First-principles data

1. CrNbO<sub>4</sub> in I-4m2: r2SCAN volume 12 Å³ per atom
2. Cd<sub>4</sub>S<sub>3</sub>Se in P3m1, -1% biaxial strain in the (0001) plane: PET-OMat-S (machine-learned potential) energy relative to the unstrained structure 1.439 meV per atom, ⟨σ<sub>∥</sub>⟩ (tension positive) -0.868 GPa
3. LaAlO<sub>3</sub> in I4/mcm, +2% uniaxial strain along [001]: PBE average transverse strain -0.554 %
4. Ge<sub>5</sub>Si<sub>7</sub> in Cm, +1% biaxial strain in the (001) plane: GFN1-xTB (tight binding) computed lowest direct bandgap 0.444 eV
5. Hf<sub>3</sub>ZrS<sub>5</sub>Se<sub>3</sub> in Cm, -1% biaxial strain in the (100) plane: r2SCAN+D3(BJ) lattice parameter along the a axis 25.01 angstrom, cell length b 3.647 angstrom, lattice constant c 6.312 angstrom, ρ<sub>calc</sub> 6.094 g cm⁻³, mean nearest-neighbor separation 2.565 angstrom, minimum distance from Zr to its nearest neighbors 2.547 angstrom
6. NbMo2ReS8 in P-6m2, under biaxial strain of -0.75% in the (0001) plane: PBE+D3(BJ) density of electronic states g(E) within roughly 0.4 eV on either side of the Fermi level 0.400 states/eV per atom, spin polarization around the Fermi energy 8.63 %, highest spin moment of any atom 0.311 μB, energy relative to the unstrained structure 1.733 meV per atom, ⟨σ<sub>∥</sub>⟩ (tension positive) -1.688 GPa
7. CaCu2O4 in I41/a, -4.5% biaxial strain in the (001) plane: r2SCAN energy relative to the unstrained structure 33.76 meV per atom, ⟨σ<sub>∥</sub>⟩ (tension positive) -11.34 GPa
8. In<sub>3</sub>Cu<sub>5</sub>O<sub>4</sub> in Pm, at 4 GPa: PBE volume 15 Å³ per atom
9. Ni4AlAs3 in P-3m1, P-3m1 order with 12% unlike pairs: r2SCAN density of electronic states g(E) within roughly 0.4 eV on either side of the Fermi level 0.483 states/eV per atom
10. BiSbTe<sub>3</sub> in R3m, at 1.5 GPa: PBE+D3(BJ) (V − V<sub>0</sub>)/V<sub>0</sub> -3.190 %
11. Pb<sub>5</sub>S<sub>2</sub>Se<sub>3</sub> in C2/m: r2SCAN computed lowest direct bandgap 0.677 eV
12. α-ZrSi in Pnma, -2.4% biaxial strain in the (001) plane: AM05 computed band gap E<sub>g</sub> 0.0 eV [experiment: unstrained ZrSi (B27, Pnma): band gap 0 eV (metallic, no gap)]
13. SiGa in F-43m: SevenNet-0 (machine-learned potential) formation enthalpy 0.1 eV atom⁻¹
14. Si<sub>7</sub>C in P-43m, +0.8% biaxial strain in the (111) plane: GFN1-xTB (tight binding) volume 19 Å³ per atom
15. SnSi<sub>3</sub>C<sub>2</sub>Ge<sub>2</sub> in Cm, -2% uniaxial strain along [001]: SevenNet-l3i5 (machine-learned potential) (remark: doubtful: it relaxed to a cell whose proportions differ from the given one's by over 8%) energy relative to the unstrained structure 2.698 meV per atom, axial stress under uniaxial loading (tensile positive) -2.545 GPa
16. HfMoSe4 in P2/m: LDA (VWN) density of electronic states g(E) within roughly 0.2 eV on either side of the Fermi level 0.590 states/eV per atom
17. WMoGe2Si2 in P4mm, +1% uniaxial strain along [110]: PBE density of electronic states g(E) within roughly 0.2 eV on either side of the Fermi level 0.154 states/eV per atom, energy relative to the unstrained structure 1.671 meV per atom, axial stress under uniaxial loading (tensile positive) 3.766 GPa
18. LaYO<sub>3</sub> in P3m1: WC volume 15 Å³ per atom
19. Ba<sub>2</sub>ZrSnO<sub>6</sub> in P4/mmm, -1.5% uniaxial strain along [001]: LDA computed lowest direct bandgap 2.747 eV [experiment: unstrained BaZr0.5Sn0.5O3 (alloy, Pm-3m): band gap 4.2 eV (UV-vis diffuse reflectance at room temperature)]
20. Zr<sub>3</sub>TiN<sub>4</sub> in P4/mmm: PET-OMAD-S (machine-learned potential) volume 11 Å³ per atom
21. antiperovskite Co<sub>3</sub>ZnN: PBE density of electronic states g(E) within roughly 0.2 eV on either side of the Fermi level 0.860 states/eV per atom, spin polarization around the Fermi energy -32.95 %, highest spin moment of any atom 0.982 μB
22. GeSi3O8 in C2/m, +2% uniaxial strain along [001], other dimensions held: HSE06@PBE computed band gap E<sub>g</sub> 6.0 eV
23. Au<sub>4</sub>PbBi in F-43m, -1.6% biaxial strain in the (001) plane: PBEsol density of electronic states g(E) within roughly 0.2 eV on either side of the Fermi level 0.355 states/eV per atom
24. TaMo<sub>3</sub>S<sub>8</sub> in Pmm2, -0.8% uniaxial strain along [001]: PBE+D3(BJ) density of electronic states g(E) within roughly 0.4 eV on either side of the Fermi level 0.231 states/eV per atom, energy relative to the unstrained structure 0.835 meV per atom, axial stress under uniaxial loading (tensile positive) -1.744 GPa
25. Ba3ZrTi2O9 in Amm2, -1% biaxial strain in the (001) plane: rigid-ion Morse (force field) (remark: doubtful) volume 13 Å³ per atom
26. GeSnS<sub>4</sub>, freestanding sheet, on the lattice of GeSnSe4: PBEsol lowest optical-branch frequency at the BZ center (negative for an imaginary mode) 85.41 cm^-1
27. Li2NbBiO6 in R3: HSE06@PBE computed band gap E<sub>g</sub> 2.9 eV
28. Mo<sub>4</sub>Nb<sub>2</sub>N<sub>3</sub> in C2/m: MACE-MPA-0 (machine-learned potential) polycrystalline shear modulus in the Voigt-Reuss-Hill approximation 69.89 GPa, VRH Young's modulus 193.0 GPa, Poisson's ratio from the Hill-averaged bulk and shear moduli 0.381, longitudinal acoustic velocity (polycrystalline average) 6.400 km s⁻¹, isotropic aggregate V<sub>S</sub> 2.807 km s⁻¹, Debye temperature from elastic wave velocities 404.2 K
29. vacancy-ordered double perovskite K<sub>2</sub>SnBr<sub>6</sub> in Fm-3m, +0.8% biaxial strain in the (001) plane: PBE0@PBE computed band gap E<sub>g</sub> 3.0 eV
30. Rh<sub>3</sub>PtNi<sub>2</sub>Al<sub>6</sub> in P4mm, -2.25% biaxial strain in the (001) plane: r2SCAN+rVV10 volume 13 Å³ per atom
31. MoNbS<sub>2</sub>Se<sub>2</sub> in P-6m2: rSCAN density of electronic states g(E) within roughly 0.2 eV on either side of the Fermi level 0.435 states/eV per atom
32. GeCSi<sub>6</sub> in Pm, -4.5% biaxial strain in the (001) plane: PBE longest Ge–X distance (X = first-shell neighbor) 2.073 angstrom, out-of-plane strain ε<sub>⊥</sub> for the (001) orientation 3.340 %